formula	symmetry	system	method	mean atomic volume [Å³ per atom]	observed
In2Ga4NP4As	P1	-0.5% biaxial strain in the (100) plane	PET-OMAD-S+D3(BJ) (machine-learned potential)	19.7	-
AgSb2Ti6	P-62m	-	rMS-RPBEl	18.5	-
InBi	F-43m	-	TPSS	39.5	InBi (P4/nmm): volume 29.88 Å³/atom (diffraction)
BiCl6Ga	P312	-	SevenNet-0+D3(BJ) (machine-learned potential)	28.1	-
Al2Co	Fm-3m	-	EAM (force field)	16.8	-
CaCo2Si2	I4/mmm	-	r²SCAN+rVV10	14.6	-
CHf2N	P63/mmc	-	MACE-MPA-0 (machine-learned potential)	12.0	-
CCa2CdIr	P4/mmm	-	HSEsol	20.1	-
alpha-O3W	P4/nmm	-	hybrid DFT (HSE06)	13.9	volume 13.83 Å³/atom (diffraction)
MgSe	R3m	-	DFT (LDA)	25.4	-
AgCsPo	P4/nmm	+2% biaxial strain in the (001) plane	r²SCAN+SOC	39.7	-
Au2GeSe2Te	Imm2	-	GAM	30.0	-
As3B5PSb	R3m	-	GFN1-xTB (tight binding)	13.5	-
Au2Hf	P6/mmm	-	hybrid DFT (HSE06)	18.4	-
As3Ga3InP	R3m	+3% uniaxial strain along [1-100]	r²SCANh	23.7	-
Ag2MgS4Si	I-42m	-	r²SCAN+D3(BJ)	21.3	-